Mn3Ni in P-6m2; DFT (PBEsol); atomic volume 10.3 Å3/atom
Mg2LiY in P4/mmm, 3 + 3 superlattice; HSE06 hybrid DFT; atomic volume 24.4 Å3/atom
Co3Ni3Cu2 in Pmm2, 1 + 1 superlattice; MACE-MPA-0 (machine-learned potential); atomic volume 11.2 Å3/atom
In2Te in C2/m; DFT (PBEsol); atomic volume 29.5 Å3/atom
Ca₆GeO₂Sn in P4/mmm, no. 123, superlattice period 1 + 1; r2SCAN meta-GGA; atomic volume 21.7 Å3/atom
At₂Mg in I4̄2d, no. 122; DFT (PBEsol); atomic volume 43.1 Å3/atom
GaLiRhZn in P1̄, no. 2, superlattice period 2 + 2; PET-OMAD-S (machine-learned potential); atomic volume 13.6 Å3/atom
CaLaSeTe in P4mm, no. 99, superlattice period 2 + 2; HSE06 hybrid DFT; atomic volume 30.3 Å3/atom
silver indium diselenide (AgInSe₂) in Pmn2₁, no. 31; DFT (PBEsol); atomic volume 27.6 Å3/atom [experimental value: AgInSe2 (I-42d): volume = 27.00 Å³/atom (diffraction)]
CaMgSn2O6 in C2/m, 2 + 2 superlattice; rigid-ion Morse (force field); atomic volume 11.6 Å3/atom
titanium mononitride (TiN) in P6̄2m, no. 189; r2SCAN meta-GGA; atomic volume 10.5 Å3/atom [experimental value: TiN (Fm-3m): volume = 9.51 Å³/atom (diffraction)]
GeP₂Sb₂SiZn₂ in P1, no. 1, superlattice period 2 + 2; r2SCAN meta-GGA; atomic volume 23.3 Å3/atom